1. Cr2VBO6 (P21/c): DFT-r2SCAN maximum local magnetic moment 2.31 μB, μ_0M_s 0.00 T, energy of the lowest non-ferromagnetic order relative to the ferromagnetic state -37 meV per magnetic atom
2. Pt2NiCo2Fe (Cmmm, no. 65): DFT-r2SCAN maximum local magnetic moment 3.21 μB, μ_0M_s 1.30 T, magnitude of the spin polarization at the Fermi level 55 %, energy of the lowest non-ferromagnetic order relative to the ferromagnetic state 52 meV per magnetic atom
3. Zr11C8 (P2/m, no. 10): DFT-r2SCAN (remark: the magnetic order is undecided) maximum local magnetic moment 0.08 μB, μ_0M_s 0.04 T, magnitude of the spin polarization at the Fermi level 13 %
4. CuPbO2 (Imma, no. 74): DFT-HSE06 maximum local magnetic moment 0.70 μB, μ_0M_s 0.00 T, energy of the lowest non-ferromagnetic order relative to the ferromagnetic state -42 meV per magnetic atom
5. RbNi6In4 (P-3m1): r2SCAN+rVV10 (remark: the magnetic order is undecided) maximum local magnetic moment 0.33 μB, μ_0M_s 0.10 T, magnitude of the spin polarization at the Fermi level 22 %, energy of the lowest non-ferromagnetic order relative to the ferromagnetic state 0.0 meV per magnetic atom
6. Tc3ThB2 (P6/mmm, no. 191): DFT-r2SCAN (remark: the magnetic order is undecided) maximum local magnetic moment 0.23 μB, μ_0M_s 0.00 T, magnitude of the spin polarization at the Fermi level 0.00 %, energy of the lowest non-ferromagnetic order relative to the ferromagnetic state -1 meV per magnetic atom
7. InW8V (P4/nmm, no. 129): DFT-r2SCAN maximum local magnetic moment 1.41 μB, μ_0M_s 0.00 T, magnitude of the spin polarization at the Fermi level 0.00 %, energy of the lowest non-ferromagnetic order relative to the ferromagnetic state -7 meV per magnetic atom
8. NiHf(BO3)2 (Pnn2): r2SCAN+U maximum local magnetic moment 1.74 μB, μ_0M_s 0.00 T, energy of the lowest non-ferromagnetic order relative to the ferromagnetic state -1 meV per magnetic atom
9. TlAl7Cr7SnSb8O48 (P1): r2SCAN+U (remark: the magnetic order is undecided) maximum local magnetic moment 1.78 μB, μ_0M_s 0.22 T, energy of the lowest non-ferromagnetic order relative to the ferromagnetic state 0.0 meV per magnetic atom
10. Al2NiS4 (P-3m1, no. 164): r2SCAN+rVV10 maximum local magnetic moment 1.43 μB, μ_0M_s 0.00 T, energy of the lowest non-ferromagnetic order relative to the ferromagnetic state -3 meV per magnetic atom
11. Bi12BO20 (I23, no. 197): DFT-r2SCAN maximum local magnetic moment 0.15 μB, μ_0M_s 0.02 T, magnitude of the spin polarization at the Fermi level 100 %, energy of the lowest non-ferromagnetic order relative to the ferromagnetic state 14 meV per magnetic atom
12. SnMn2O6 (P42/mnm, no. 136): DFT-r2SCAN maximum local magnetic moment 2.46 μB, μ_0M_s 0.00 T, energy of the lowest non-ferromagnetic order relative to the ferromagnetic state -41 meV per magnetic atom
13. VTiO3 (R-3, no. 148): DFT-r2SCAN maximum local magnetic moment 1.86 μB, μ_0M_s 0.00 T, energy of the lowest non-ferromagnetic order relative to the ferromagnetic state -286 meV per magnetic atom
14. CrTi3C4 (I4/mmm, no. 139): DFT-r2SCAN maximum local magnetic moment 1.75 μB, μ_0M_s 0.00 T, magnitude of the spin polarization at the Fermi level 0.00 %, energy of the lowest non-ferromagnetic order relative to the ferromagnetic state -74.4 meV per magnetic atom
15. Hg7TiMg8 (P4mm, no. 99): DFT-r2SCAN (remark: the magnetic order is undecided) maximum local magnetic moment 1.03 μB, μ_0M_s 0.04 T, magnitude of the spin polarization at the Fermi level 9 %, energy of the lowest non-ferromagnetic order relative to the ferromagnetic state 0.0 meV per magnetic atom
16. VHfO4 (C2/m, no. 12): DFT-r2SCAN (remark: the magnetic order is undecided) maximum local magnetic moment 0.79 μB, μ_0M_s 0.16 T, energy of the lowest non-ferromagnetic order relative to the ferromagnetic state 1 meV per magnetic atom
17. MnMgN2 (Pnma, no. 62): DFT-r2SCAN maximum local magnetic moment 2.46 μB, μ_0M_s 0.00 T, energy of the lowest non-ferromagnetic order relative to the ferromagnetic state -27.4 meV per magnetic atom
18. YNi3 (I-42d): DFT-r2SCAN maximum local magnetic moment 0.64 μB, μ_0M_s 0.14 T, magnitude of the spin polarization at the Fermi level 45 %, energy of the lowest non-ferromagnetic order relative to the ferromagnetic state 72 meV per magnetic atom; vs experiment: YNi3 (R-3m): ordered moment = 0.057 μB (for Ni, neutron diffraction), saturation moment per atom = 0.03 μB (magnetic measurement)
19. Cu5Ni7 (P63, no. 173): DFT-r2SCAN (remark: the magnetic order is undecided) maximum local magnetic moment 0.75 μB, μ_0M_s 0.00 T, magnitude of the spin polarization at the Fermi level 0.00 %, energy of the lowest non-ferromagnetic order relative to the ferromagnetic state -1 meV per magnetic atom
20. CdPd5 (C2/m, no. 12): DFT-r2SCAN (remark: the magnetic order is undecided) maximum local magnetic moment 0.22 μB, μ_0M_s 0.09 T, magnitude of the spin polarization at the Fermi level 41 %, energy of the lowest non-ferromagnetic order relative to the ferromagnetic state 1 meV per magnetic atom
21. iron platinum (FePt) (Pmma, no. 51): DFT-r2SCAN maximum local magnetic moment 3.33 μB, μ_0M_s 1.51 T, magnitude of the spin polarization at the Fermi level 51 %, energy of the lowest non-ferromagnetic order relative to the ferromagnetic state 16 meV per magnetic atom; vs experiment: FePt (CuAuI type, P4/mmm): ordered moment = 2.8 μB (for Fe, 300 K, atomically ordered); FePt (P4/mmm): saturation magnetisation = 1.43 T (298 K)
22. WV6Se10S4 (R3, no. 146): r2SCAN+rVV10 (remark: the magnetic order is undecided) maximum local magnetic moment 0.94 μB, μ_0M_s 0.17 T, magnitude of the spin polarization at the Fermi level 39 %, energy of the lowest non-ferromagnetic order relative to the ferromagnetic state -1 meV per magnetic atom
23. MgMn2O3 (P-3m1): r2SCAN+U maximum local magnetic moment 4.24 μB, μ_0M_s 0.00 T, energy of the lowest non-ferromagnetic order relative to the ferromagnetic state -59 meV per magnetic atom
24. Ga24Th10Cs5 (Pmm2, no. 25): r2SCAN+rVV10 (remark: the magnetic order is undecided) maximum local magnetic moment 0.06 μB, μ_0M_s 0.01 T, magnitude of the spin polarization at the Fermi level 14 %